DFT results

## B2 FeCo
DFT (PBE) results
magnetic moment: 2.25 μ_B/atom
experiment: saturation moment per atom 2.5 μB (ordered CsCl type, 298 K, atomically ordered, approximate value)

## Ba2RuNbO6 [#123], +1% biaxial strain in the (001) plane
r2SCAN meta-GGA results
magnetic moment: 0.12 μ_B/atom

## FePd [#194], +2% biaxial strain in the (0001) plane, other dimensions held
DFT (PBE) results
magnetic moment: 1.64 μ_B/atom
experiment: unstrained FePd (alloy, Fm-3m): saturation moment per atom 1.685 μB (magnetic induction)

## Na11Tl3Mn2O9 [P3]
r2SCAN meta-GGA results
magnetic moment: 0.40 μ_B/atom

## Sr2CoO2I2, freestanding sheet
DFT (PBE) results
magnetic moment: 0.36 μ_B/atom

## Fe3CoPd3 [#8], on the lattice of Fe3CoNi3
DFT (PBEsol) results
magnetic moment: 1.33 μ_B/atom

## VMn3O8 [#47]
DFT (PBEsol) results
magnetic moment: 0.30 μ_B/atom

## Ni3Fe [#59]
DFT (PBE) results
magnetic moment: 1.14 μ_B/atom
experiment: Fe0.25Ni0.75 (Pm-3m): saturation moment per atom 1.22 μB (single crystal, 300 K, atomically ordered, volume magnetization)

## PdCo5GeSi5 [#25]
DFT (PBE) results
magnetic moment: 0.17 μ_B/atom

## Co2Pt2PdNi [C2/m], +0.5% biaxial strain in the (001) plane
WC results
magnetic moment: 0.93 μ_B/atom

## SrCuMnF6 [#163]
PBE+U results
magnetic moment: 0.44 μ_B/atom

## Re3Mn3In2C2 [#47]
r2SCAN meta-GGA results
remark: not the ground state
magnetic moment: 0.94 μ_B/atom

## EuOsC2 [Cmcm]
PBE+U results
magnetic moment: 1.75 μ_B/atom

## RbFeH4 [#123]
DFT (PBEsol) results
remark: not the ground state
magnetic moment: 0.00 μ_B/atom

## Ag3AuV2O6 [#7]
PBE+U results
magnetic moment: 0.17 μ_B/atom

## CoNiSi2 [Pmm2]
DFT-LDA results
magnetic moment: 0.00 μ_B/atom